{"compound": "rock-salt ScN", "space_group": "Fm-3m", "method": "DFT-PBE", "K0 [GPa]": 195, "experimental value": "bulk modulus = 221 GPa (powder, synchrotron XRD in a diamond anvil cell to 53.9 GPa)"}
{"compound": "AlB2P2Sb", "space_group": "P3m1", "method": "MACE-MPA-0 (machine-learned potential)", "K0 [GPa]": 89}
{"compound": "Ga2AlP2As", "space_group": "P3m1", "method": "DFT-PBE", "K0 [GPa]": 73}
{"compound": "CdZn3O4", "space_group": "Cm", "method": "SevenNet-l3i5 (machine-learned potential)", "K0 [GPa]": 119}
{"compound": "scheelite-type sodium perrhenate", "system": "in the unit cell of AgReO4", "method": "SevenNet-l3i5 (machine-learned potential)", "K0 [GPa]": 21}
{"compound": "CaHfO2F2", "space_group": "R3m", "method": "SevenNet-l3i5 (machine-learned potential)", "K0 [GPa]": 125}
{"compound": "MnVP2", "space_group": "P-3m1", "method": "PET-OMat-S (machine-learned potential)", "K0 [GPa]": 143}
{"compound": "GaAs (gallium arsenide)", "space_group": "F-43m", "system": "in the unit cell of GaP", "method": "DFT-PBE", "K0 [GPa]": 107, "experimental value": "GaAs (F-43m): bulk modulus = 78 GPa (single crystal, undoped, ultrasound)"}
{"compound": "Ti3Mo3Al2C4", "space_group": "P3m1", "method": "MACE-MPA-0 (machine-learned potential)", "K0 [GPa]": 202}
{"compound": "wurtzite aluminum arsenide", "space_group": "P6_3mc", "method": "MACE-MPA-0 (machine-learned potential)", "K0 [GPa]": 86, "experimental value": "AlAs (zincblende, F-43m): bulk modulus = 74 GPa"}
{"compound": "CaPb2AsBi", "space_group": "P3m1", "method": "PET-OMAD-S (machine-learned potential)", "K0 [GPa]": 37}
{"compound": "TlGaPAs", "space_group": "Pmm2", "method": "DFT-PBE", "K0 [GPa]": 53}
{"compound": "Ge2O3", "space_group": "Cmcm", "method": "DFT (LDA)", "K0 [GPa]": 88}
{"compound": "YSc2Al2N5", "space_group": "R3m", "method": "MACE-MPA-0 (machine-learned potential)", "K0 [GPa]": 203}
{"compound": "InB2AlN4", "space_group": "P-4m2", "method": "DFT (r2SCAN)", "K0 [GPa]": 248}
{"compound": "CaZnCl4", "space_group": "P2/m", "method": "PBE+D3(BJ)", "K0 [GPa]": 21}